Simulation summary

Crystal	Space group	Case	experiment	Method	Remark	Result
O2 Se1	Pmc2₁	-	O2 Se1 (P42/mbc): volume 14.75 Å³/atom (286 K, diffraction)	r2SCAN+D3(BJ)	-	volume 14 Å³/atom
ordered Sn₂PbS₀.₅Te₂.₅	P3m1	-	-	mBEEF	-	volume 32 Å³/atom
ordered PtCoGe₀.₅Si₁.₅	Pm	-	-	MACE-MPA-0 (machine-learned potential)	-	energy of formation -0.6 eV/atom
delta-K₃AlF₆	-	biaxially strained by -2% in the (001) plane	-	HSEsol	-	calculated band gap 8.6 eV
Pb1 Pt2 Y1	P6₃/mmc	-	-	r2SCAN+rVV10	doubtful: it includes the strain energy of another functional's geometry	energy of formation -0.9 eV/atom
Cd5 Fe1 Zr6	Immm	2 GPa	-	r²SCAN	-	volume 20 Å³/atom
Li2InGaS4	I-42m	-	-	GGA-PBEsol	-	calculated smallest direct gap 1.984 eV
Cr1 Nb16 Ti1	C2/m	-	-	MACE-MPA-0 (machine-learned potential)	-	lowest optical phonon at the zone centre (negative if imaginary) 101.5 cm⁻¹
Ni1 Rh2 Ru7	P3m1	(0001) in-plane biaxial strain of -4.5%, no out-of-plane cell relaxation	-	r²SCAN	-	mean distance to the nearest neighbour 2.553 Å; shortest distance from Rh to its first shell of neighbours 2.527 Å; longest distance from Rh to its first shell of neighbours 2.641 Å
Au1 B1 F5	P4/n	-	-	r2SCAN+D3(BJ)-ATM+SOC	doubtful: differences from other cells or methods may come from unequal k-meshes, smearings or other settings	density of states within about 0.4 eV of the Fermi level 0.154 states/eV per atom
Cd1 Mn1 O1 S1	P4/nmm	-	-	CHGNet 0.3.0 (machine-learned potential)	not the ground state	volume 19 Å³/atom
C₂₆H₁₆O₂	P2/c	-	-	rVV10	-	volume 9 Å³/atom
Mn1 N2 O2	P-3m1	-	-	LDA	-	net moment 0.6 μB/atom
Mn2 O3	R-3	biaxially strained by -1% in the (0001) plane	-	LDA	-	net moment 1.6 μB/atom
ordered Hg₀.₅Mg₀.₅S	R3m	-	-	PBEsol+D3(BJ)	-	mean electron mass 0.11 m_e
Hg1 Na2 S1 Se3 Si1	Cm	-	-	r²SCAN	-	median energy of the optical transitions 5.395 eV
Pb2 S3 Sn1	Pmmn	-	-	SOGGA	-	shear modulus (Hill average) 30.24 GPa; Young's modulus (Hill average) 77.06 GPa; energy relative to the Immm structure 1.31 meV/atom; Poisson's ratio (Hill average) 0.274; longitudinal speed of sound in a polycrystal 3.704 km/s; transverse speed of sound in a polycrystal 2.066 km/s
Ge1 Ni1 Zr1	Pnma	under uniaxial strain of +2% in the [100] direction	-	PBEsol+DMFT	-	largest lasting moment of a d shell in the paramagnet 0.049 μB; largest instantaneous moment of a d shell 1.014 μB; mass enhancement of the quasiparticles 1.168
Cu1 Dy1 O1 Se1	P4/nmm	biaxially strained by -0.75% in the (100) plane	-	GGA-PBEsol	-	volume 16 Å³/atom
L12-ordered Fe₃Pt	-	-	ordered moment 2.7 μB (ordered fcc, for Fe)	LDA	-	density of states within about 0.2 eV of the Fermi level 1.360 states/eV per atom; mean Fermi velocity 2.718 10⁵ m/s; spin polarisation near the Fermi level -20.56 %; largest spin moment on one atom 2.464 μB
Au1 P1 Te2	Pm	-	-	PBEsol+D3	-	density of states within about 0.2 eV of the Fermi level 0.356 states/eV per atom; mean Fermi velocity 5.218 10⁵ m/s
B3 Re1 U1	P6₃/mmc	uniaxial strain ∥ [11-20]: +2.4%, transverse dimensions constant	-	HSE	-	calculated band gap 0.0 eV
Na1 O12 Sb1 V4	P-1	(001) in-plane biaxial strain of +3%, no out-of-plane cell relaxation	-	GGA-PBEsol	-	mean distance to the nearest neighbour 1.778 Å; shortest distance from Sb to its first shell of neighbours 2.203 Å; longest distance from Sb to its first shell of neighbours 2.324 Å
As3 N5	C2/c	-	-	vdW-DF-C09	doubtful: it includes the strain energy of another functional's geometry	energy of formation 0.9 eV/atom